DFT results

SnGe₂SeTe₂ (P3m1, #156), (112̄0)-oriented surface, 6.3 Å thin film by HSE06@PBE => electron affinity 4.0 eV
SbPbAsO₆ (P312, #149), (112̄0)-oriented surface, 5.2 Å thin film by HSE06@PBE => electron affinity 3.2 eV
ferroelectric LiTaO₃ (R3c, #161), (112̄0)-oriented surface, 5.1 Å thin film by HSE06@PBE => electron affinity 1.8 eV
B₂NP (P3m1, #156), (112̄0)-oriented surface, 7.2 Å thin film by PBE => electron affinity 3.9 eV
Cu2GaAlO4 (C2/m), (010) surface, 7.4 Å film by PBE => electron affinity 3.9 eV
orthorhombic SnSe (Pnma, #62), two-dimensional (2D) nanosheet, 3 layers thick by rev-vdW-DF2 => electron affinity 3.8 eV [experiment: SnSe (orthorhombic (GeS-type, Pnma)): electron affinity 4.03 eV ((100) face, photoemission plus optical absorption)]
Hf2ZrSeS5, sheet by HSE03 => electron affinity 5.0 eV
AlAs, (110)-cut slab, ~12 Å thick, outermost As replaced by Sb by r2SCAN => electron affinity 4.2 eV
cubic AlSb, (110)-oriented surface, 4.4 Å thin film by RPBE => electron affinity 3.6 eV [experiment: electron affinity 3.6 eV ((110) face, photoelectric threshold minus the band gap)]
BiSbTe3 (R3m), sheet, 2 layers by PBE+D3 (remark: doubtful) => electron affinity 4.3 eV
NbOBrI (C2, #5), two-dimensional (2D) nanosheet, 1-layer slab by HSE06 => electron affinity 4.2 eV
Ag2CO3 (P21/m), (001) surface, 4.9 Å film by PBE => electron affinity 4.3 eV